Task: estimate the DFT-PBE result for alpha-lithium metagallate.
Answer: volume per atom 9.3 Å3/atom
When LiGaO2 (Pna21) is measured, the volume is 10.75 Å³/atom (diffraction).

Task: estimate the DFT-PBEsol result for Sn2Pb2Au in Aea2.
Answer: volume per atom 27.0 Å3/atom

Task: estimate the GFN1-xTB (tight binding) result for ordered AlAs0.75P0.25 in P-43m.
Answer: volume per atom 21.5 Å3/atom

Q: What does r2SCAN+D4 give for ordered Na0.25Li0.75F in Pm-3m?
A: The volume per atom is 9.2 Å3/atom.

Q: What does DFT-PBEsol give for CaLi3 in Pm-3m?
A: The volume per atom is 26.6 Å3/atom.

Q: What does DFT-PBE give for ordered Sn0.5Si0.5O2 in Cmmm?
A: The volume per atom is 10.3 Å3/atom.

Task: estimate the DFT-r2SCAN result for hafnium(IV) oxide in Pbca.
Answer: volume per atom 11.4 Å3/atom
In experiments on HfO2 (Pbca), the volume is 11.04 Å³/atom (diffraction).

Task: estimate the DFT-r2SCAN result for ordered Sn0.5Ge0.5 in F-43m.
Answer: volume per atom 28.8 Å3/atom